{"formula": "VW", "sg": "Pm-3m", "xc": "DFT-r2SCAN", "D(E) averaged from about 0.4 eV below to about 0.4 eV above EF [states/eV per atom]": 0.747}
{"formula": "Y2Al3N5", "sg": "#71", "case": "cell parameters taken from Y2Sc3N5", "xc": "DFT-PBE", "calculated band-gap energy [eV]": 0.76}
{"formula": "Na3B2V3O12", "sg": "#157", "xc": "PBE+U", "total magnetic moment per atom [Bohr magnetons per atom]": 0.00}
{"formula": "24R-SiC", "sg": "R3m", "case": "+3% biaxial strain in the (0001) plane, other dimensions held", "xc": "DFT-PBEsol", "⟨dNN⟩ [Å]": 1.903, "shortest center-to-vertex distance in the Si coordination polyhedron [Å]": 1.901, "distance from Si to its farthest first-shell neighbor [Å]": 1.934}
{"formula": "Al3Ta3N8", "sg": "#6", "case": "under biaxial strain of -1.5% in the (001) plane", "xc": "DFT-PBEsol", "me* [m0]": 0.92}
{"formula": "NaCd3", "sg": "#221", "xc": "DFT-PBEsol", "B0 [GPa]": 39}
{"formula": "ordered MoSe0.5Te1.5", "sg": "#156", "case": "under biaxial strain of +1.5% in the (0001) plane", "xc": "HSE06@PBE", "calculated band-gap energy [eV]": 0.81}
{"formula": "Hf2ZrSiO8", "sg": "I-4m2", "xc": "GW (G0W0@PBE)", "calculated band-gap energy [eV]": 5.91}
{"formula": "ordered MoS0.5Se1.5", "case": "nanosheet, +4% uniaxial strain along the shortest lattice vector, other dimensions fixed", "xc": "DFT-HSE06", "remark": "doubtful", "E_vac − E_CBM [eV]": 4.06}
{"formula": "KAgSnF6", "sg": "F-43m", "xc": "PET-MAD-S 1.6 (machine-learned potential)", "B0 [GPa]": 44}
{"formula": "PtSe2", "case": "nanosheet, ε_biax = -2% in plane", "xc": "DFT-PBE", "remark": "without LO-TO splitting", "top zone-centre optical mode [cm-1]": 225}
{"formula": "WTe2", "case": "nanosheet", "xc": "DFT (LDA)", "calculated band-gap energy [eV]": 1.20}
{"formula": "TlGaSSe", "case": "sheet", "xc": "r2SCAN+D4", "remark": "doubtful", "E_vac − E_CBM [eV]": 4.42}
{"formula": "CsO3Cl", "sg": "Pmn21", "xc": "DFT-PBE", "mean atomic volume [Å^3/atom]": 21.3, "experiment": "CsO3Cl (R3m): volume = 19.67 Å³/atom (298 K, diffraction)"}
{"formula": "ordered BiI0.5Br0.5", "sg": "#8", "case": "under +1.5% shear between [100] and [010]", "xc": "PET-MAD-S 1.6+D3(BJ) (machine-learned potential)", "strain-induced change in total energy [meV/atom]": 0.304, "τ [GPa]": 0.170}
{"formula": "Ga3AlN4", "sg": "Cm", "case": "Cm order with 42% unlike pairs", "xc": "revPBE+D3(BJ)", "remark": "doubtful: it includes the strain energy of another functional's geometry", "energy relative to the Cm ordering with 33% unlike pairs [meV/atom]": -2.843}